Q: What does rVV10 give for C<sub>20</sub>H<sub>14</sub>F<sub>4</sub>O<sub>4</sub> (P-1) (at 2 GPa)?
A: The volume is 8.8 A^3/atom.
Measurements on C20H14F4O4 (P-1) at ambient pressure find a volume of 10.56 Å³/atom (203 K, diffraction).

Task: estimate the SCAN+rVV10 result for YIn<sub>2</sub>AlSb<sub>4</sub> (I4/mmm) (remark: doubtful: it includes the strain energy of another functional's geometry).
Answer: formation energy -0.23 eV per atom

Task: estimate the HSEsol result for MnNi<sub>7</sub> (Fm-3m) (at 4 GPa).
Answer: net magnetic moment μ 1.15 Bohr magnetons per atom

Task: estimate the SevenNet-0 (machine-learned potential) result for Ta3Ru3GeSi2 (P-62m).
Answer: incompressibility 227 GPa

Q: What does HSE06 give for ordered In<sub>0.2</sub>Al<sub>0.8</sub>As<sub>0.8</sub>Sb<sub>0.2</sub> (R3m) (+0.5% biaxial strain in the (0001) plane)?
A: The length of lattice vector a is 4.162 Å, the c is 50.70 Å, the calculated density is 4.218 g/cc, the average nearest-neighbor distance is 2.498 Å, the shortest As–X distance (X in the first shell) is 2.447 Å and the longest As–neighbour distance in the first coordination sphere is 2.642 Å.

Task: estimate the r2SCANh result for ordered Cs<sub>0.5</sub>K<sub>0.5</sub>TlSe<sub>2</sub> (I422) (I422 order with 100% unlike pairs).
Answer: calculated band gap 1.96 eV

Q: What does r²SCAN give for Al₄IrNiLu₂ (Amm2, #38) ((010)-plane biaxial strain: +3%)?
A: The DOS near E<sub>F</sub> (about ±0.2 eV) is 0.458 states/eV per atom, the ΔE vs. the undeformed cell is 14.41 meV per atom and the average of the two in-plane principal stresses (tension taken as positive) is 4.235 GPa.

Q: What does r2SCAN+D3(BJ) give for ordered Ta<sub>2</sub>Se<sub>0.25</sub>S<sub>0.75</sub> (I4mm) (at 3 GPa)?
A: The change in cell volume is -3.003 %.

Task: estimate the optPBE-vdW result for Mg<sub>3</sub>Y<sub>2</sub>O<sub>6</sub> (R3m) (remark: doubtful: it includes the strain energy of another functional's geometry).
Answer: formation energy -3.20 eV per atom

Task: estimate the PBEsol result for CaMnPH (P6<sub>3</sub>mc) (on the lattice of CaZnPH).
Answer: average nearest-neighbor distance 2.048 Å and average first-shell bond length around the Mn site 1.722 Å

Task: estimate the optB86b-vdW result for Pt2Fe5Pd3 (P2/m) (on the lattice of Mn2Fe5Pd3).
Answer: DOS near E<sub>F</sub> (about ±0.2 eV) 0.582 states/eV per atom, spin polarization near the Fermi level -34.77 % and largest local magnetic moment (spin contribution) 2.733 μB

Q: What does r²SCAN give for IrTl2SbO8 (Cmmm)?
A: The volume is 13.0 A^3/atom.

Q: What does PBEsol give for Co<sub>4</sub>InNi (P-6m2)?
A: The calculated density is 9.295 g/cc, the average nearest-neighbor distance is 2.441 Å, the length of lattice vector a is 2.645 Å, the c is 12.06 Å and the average In-site bond length (12 nearest neighbors) is 2.696 Å.

Q: What does r2SCAN+SOC give for Y₄SnSbS₂ (P2/m)?
A: The DOS near E<sub>F</sub> (about ±0.2 eV) is 0.292 states/eV per atom.

Q: What does PBEsol give for Fe<sub>2</sub>MnNi<sub>5</sub> (Pmmm)?
A: The DOS near E<sub>F</sub> (about ±0.2 eV) is 0.967 states/eV per atom, the spin polarization near the Fermi level is -31.16 % and the largest local magnetic moment (spin contribution) is 2.877 μB.

Q: What does PBEsol give for PtMoO<sub>4</sub> (P2<sub>1</sub>2<sub>1</sub>2)?
A: The DOS near E<sub>F</sub> (about ±0.4 eV) is 0.545 states/eV per atom and the E − E(P2/c ordering) is 53.19 meV per atom.

Task: estimate the PBEsol result for ordered LaAgAl<sub>0.5</sub>In<sub>0.5</sub>Ga<sub>2</sub> (Pmm2).
Answer: wavenumber of the lowest-lying optical phonon at the Brillouin zone centre (negative if imaginary) 51.96 cm⁻¹

Task: estimate the r²SCAN result for Y2N (P63mc).
Answer: volume 21.1 A^3/atom

Task: estimate the PBEsol result for GaAl<sub>2</sub>P<sub>3</sub> (P3m1) (+1.6% uniaxial strain along [0001]).
Answer: calculated direct gap E<sub>g</sub>,dir 2.027 eV

Q: What does HSE06 give for Ba<sub>3</sub>MgFe<sub>2</sub>O<sub>9</sub> (P-3m1)?
A: The formation energy is -2.00 eV per atom.

Task: estimate the PBEsol result for Mg<sub>4</sub>Au<sub>3</sub>In (R-3m).
Answer: DOS near E<sub>F</sub> (about ±0.2 eV) 0.277 states/eV per atom

Task: estimate the HSE06 result for Zn2Mg2SSe3 (P3m1).
Answer: calculated density 3.914 g/cc, average nearest-neighbor distance 2.449 Å, length of lattice vector a 4.070 Å, c 13.26 Å and average first-shell bond length around the Zn site 2.465 Å

Task: estimate the HSE06 result for HfZr<sub>2</sub>Ni<sub>4</sub>Ge<sub>4</sub> (Immm) (+1% uniaxial strain along [100], other dimensions held).
Answer: calculated band gap 0.00 eV

Task: estimate the r2SCAN+D3(BJ) result for Zr3Te2 (I4/mmm) (-1.5% biaxial strain in the (001) plane).
Answer: DOS near E<sub>F</sub> (about ±0.2 eV) 0.446 states/eV per atom, ΔE vs. the undeformed cell 7.763 meV per atom and average of the two in-plane principal stresses (tension taken as positive) -3.280 GPa